Simulation summary

GaHg2AgS4 in No. 121, +1% biaxial strain in the (001) plane by PET-OMat-S (machine-learned potential) => average volume per atom 24.6 Å³/atom
B2 MoW by EAM (force field) => average volume per atom 15.9 Å³/atom
KBTiO4 in I-4 by PBEsol => average volume per atom 14.7 Å³/atom
NiFe2B2 in No. 10 by r²SCAN => average volume per atom 8.8 Å³/atom
wurtzite BeO in No. 186, +1% biaxial strain in the (10-10) plane by PET-MAD-S 1.6 (machine-learned potential) => average volume per atom 7.0 Å³/atom [lab value: unstrained BeO (P63mc): volume 6.90 Å³/atom (diffraction)]
Ir7Ru in No. 225 by PET-OMAD-S (machine-learned potential) => average volume per atom 13.9 Å³/atom
TiMo5Pt2 in P-4m2 by r²SCAN => average volume per atom 15.5 Å³/atom
Ge4MgSSe4 in No. 160 by MACE-MPA-0 (machine-learned potential) => average volume per atom 22.4 Å³/atom
SnMgPbS3 in No. 44 by PBEsol => average volume per atom 22.5 Å³/atom
BeBa3N2O in No. 123 by MS1 => average volume per atom 20.7 Å³/atom
LaFeNiSi2 in I-4m2 by HSE06 => average volume per atom 16.0 Å³/atom
YTe in No. 129 by LDA => average volume per atom 27.0 Å³/atom [lab value: YTe (Fm-3m): volume 28.30 Å³/atom (diffraction)]
AlAuTa2 in No. 123 by rSCAN => average volume per atom 16.8 Å³/atom
Ba2CN2BrI in Cm, at 1.5 GPa by SOGGA => average volume per atom 25.9 Å³/atom
Al2InAs2Sb in No. 8 by PBE0+SOC => average volume per atom 26.6 Å³/atom
Sn2ZnCdAs4 in No. 82 by HSE06 => average volume per atom 26.9 Å³/atom
SnHgCuNaSSe3 in No. 1 by r²SCAN => average volume per atom 26.5 Å³/atom
ZnAu2SiS4 in No. 121 by r²SCAN+SOC => average volume per atom 20.3 Å³/atom
Cu3Ni3Sn2 in Fmmm by PBEsol => average volume per atom 13.0 Å³/atom
Cu3Pt in No. 139 by EAM (force field) => average volume per atom 11.8 Å³/atom
Cd2Ir in No. 225 by PBEsol => average volume per atom 20.7 Å³/atom
RhTi2 in No. 139, +1% biaxial strain in the (100) plane by PBEsol => average volume per atom 15.0 Å³/atom
RuMo2TiN2 in No. 44 by PBEsol => average volume per atom 11.5 Å³/atom
Ta2LaGe2 in No. 139 by r²SCAN => average volume per atom 20.7 Å³/atom